First-principles data

When Au3Cd2 in No. 139 (using the Au3Ag2 cell parameters) is calculated with mBEEF, the density of states within about 0.2 eV of the Fermi level is 0.278 states/eV per atom.
We ran LDA on antiperovskite Y3SnC (using the Y3PbC cell parameters) and found that its density of states within about 0.2 eV of the Fermi level is 0.420 states/eV per atom.
When PdPtB2 in No. 119 (at 4.5 GPa) is calculated with vdW-DF-cx, the density of states within about 0.2 eV of the Fermi level is 0.169 states/eV per atom and the mean Fermi velocity is 5.856 10⁵ m/s.
We ran rMS-RPBEl on Li3Au in No. 225 and found that its density of states within about 0.2 eV of the Fermi level is 0.321 states/eV per atom and its mean Fermi velocity is 7.514 10⁵ m/s.
When half-Heusler CoNbSb (using the CoZnSb cell parameters) is calculated with HSE06 (remark: doubtful: the cells may be in different spin or electronic states, so their differences needn't come from the stated change), the density of states within about 0.2 eV of the Fermi level is 0.498 states/eV per atom.
When HfTa2VC2 in No. 6 (using the TiTa2VC2 cell parameters) is calculated with PBEsol, the density of states within about 0.2 eV of the Fermi level is 0.365 states/eV per atom, the Drude plasma energy (mean over directions) is 3.538 eV and the resistivity times mean free path, ρλ (mean over directions) is 17.84 10⁻¹⁶ Ω m².
We ran HSE12s+SOC on LaZrCo2Si2 in P-3m1 (-1% biaxial strain in the (0001) plane) and found that its density of states within about 0.2 eV of the Fermi level is 0.425 states/eV per atom, its energy relative to the unstrained cell is 2.463 meV/atom and its mean in-plane stress, positive in tension is -2.227 GPa.
When Ta4WRe in No. 123 is calculated with r2SCAN, the density of states within about 0.2 eV of the Fermi level is 0.630 states/eV per atom.
We ran MS-B86bl on manganese diantimonide in No. 140 and found that its density of states within about 0.2 eV of the Fermi level is 0.433 states/eV per atom and its largest spin moment on one atom is 3.373 μB. Experiment gives MnSb2 (Pnnm) an ordered moment of 2.7 μB (for Mn, 4 K, powder neutron diffraction).
We ran HISS on Hf2NbZn in No. 123 (remark: doubtful: it relaxed to a cell whose proportions differ from the given one's by over 8%) and found that its density of states within about 0.2 eV of the Fermi level is 0.762 states/eV per atom and its mean Fermi velocity is 4.769 10⁵ m/s.
When Sc2BiO2 in I4/mmm is calculated with PBEsol+SOC, the density of states within about 0.2 eV of the Fermi level is 0.123 states/eV per atom.
When YV2Ga2 in No. 139 (at 15 GPa) is calculated with WC, the density of states within about 0.2 eV of the Fermi level is 0.928 states/eV per atom.
When ZrMoN in No. 31 is calculated with HSE06, the density of states within about 0.2 eV of the Fermi level is 0.440 states/eV per atom.
When A15 V3Au (using the V3Ga cell parameters) is calculated with optB88-vdW, the density of states within about 0.2 eV of the Fermi level is 1.682 states/eV per atom, the spin polarisation near the Fermi level is 1.20 % and the largest spin moment on one atom is 0.097 μB.
When Ti3Mo2 in No. 166 (+2% (0001) biaxial strain, out-of-plane dimension fixed) is calculated with PBEsol, the density of states within about 0.2 eV of the Fermi level is 1.290 states/eV per atom, the energy relative to the unstrained cell is 14.39 meV/atom and the mean in-plane stress, positive in tension is 7.083 GPa.
We ran r²SCAN+rVV10 on Co2NiAl3 in No. 12 (-4.5% (001) biaxial strain) and found that its density of states within about 0.2 eV of the Fermi level is 0.408 states/eV per atom, its energy relative to the unstrained cell is 46.41 meV/atom and its mean in-plane stress, positive in tension is -14.68 GPa.
We ran LDA on Ti2TaZn in No. 123 and found that its density of states within about 0.2 eV of the Fermi level is 1.310 states/eV per atom and its mean Fermi velocity is 2.920 10⁵ m/s.
When TiRhPtAu in Pmmm (on the lattice of ZrRhPtAu) is calculated with r²SCAN+SOC (remark: doubtful: the average over energy may be far from the value at the Fermi level itself, and can even change the other way), the density of states within about 0.2 eV of the Fermi level is 0.378 states/eV per atom.
When Ni2In3 in No. 164 (uniaxial strain ∥ [11-20]: +1.6%, transverse dimensions constant) is calculated with PBEsol, the density of states within about 0.2 eV of the Fermi level is 0.342 states/eV per atom, the energy relative to the unstrained cell is 2.344 meV/atom and the uniaxial stress, positive in tension is 2.587 GPa.
When Sc4PAsBi2 in No. 10 ([010]–[001] shear strain: +5.4%) is calculated with HSE06, the density of states within about 0.2 eV of the Fermi level is 0.158 states/eV per atom, the energy relative to the unstrained cell is 10.14 meV/atom and the shear stress is 2.625 GPa.
We ran r2SCAN on Al4N3Sb in Cm and found that its density of states within about 0.2 eV of the Fermi level is 0.227 states/eV per atom.
We ran r2SCAN on Sr2Fe2OS2Br2 in I4/mmm and found that its density of states within about 0.2 eV of the Fermi level is 0.184 states/eV per atom, its spin polarisation near the Fermi level is -29.16 % and its largest spin moment on one atom is 3.465 μB.
When ZrSiC2 in Pmn21 is calculated with optB88-vdW, the density of states within about 0.2 eV of the Fermi level is 0.190 states/eV per atom.
We ran mBEEF on HfCoGe2 in No. 129 (+3% (110) biaxial strain) and found that its density of states within about 0.2 eV of the Fermi level is 0.422 states/eV per atom.
We ran PBEsol on SrNiAgZn in No. 160 and found that its density of states within about 0.2 eV of the Fermi level is 0.492 states/eV per atom and its mean Fermi velocity is 5.295 10⁵ m/s.
When ZnSnBi2 in I-42d (+1.5% uniaxial strain along [001], other dimensions held) is calculated with PBEsol, the density of states within about 0.2 eV of the Fermi level is 0.111 states/eV per atom, the energy relative to the unstrained cell is 1.324 meV/atom and the uniaxial stress, positive in tension is 0.810 GPa.
When AgZn2Ga in No. 160 is calculated with r²SCAN+rVV10, the density of states within about 0.2 eV of the Fermi level is 0.264 states/eV per atom and the mean Fermi velocity is 10.41 10⁵ m/s.
We ran r²SCAN+rVV10 on CaLa2CrO6 in No. 148 (remark: doubtful: the run may have ended in a false, metastable or unconverged electronic or spin state) and found that its density of states within about 0.2 eV of the Fermi level is 0.529 states/eV per atom and its spin polarisation near the Fermi level is 100 %.
We ran SCAN on Ge5Si2C in No. 156 and found that its density of states within about 0.2 eV of the Fermi level is 0.064 states/eV per atom.
We ran r2SCAN on BaSr in No. 227 and found that its density of states within about 0.2 eV of the Fermi level is 1.519 states/eV per atom, its mean Fermi velocity is 2.388 10⁵ m/s and its resistivity times mean free path, ρλ (mean over directions) is 47.34 10⁻¹⁶ Ω m².
We ran r²SCAN+SOC on Heusler NbCo2Al in Fm-3m and found that its density of states within about 0.2 eV of the Fermi level is 0.211 states/eV per atom, its largest spin moment on one atom is 1.182 μB and its largest orbital moment on one atom, in size is 0.032 μB. Measurements on it find an ordered moment of 0.67 μB (for Co).
When ReIr5 in No. 65 (+3% (001) biaxial strain, out-of-plane dimension fixed) is calculated with OFR2, the density of states within about 0.2 eV of the Fermi level is 0.843 states/eV per atom, the energy relative to the unstrained cell is 64.03 meV/atom and the mean in-plane stress, positive in tension is 22.48 GPa.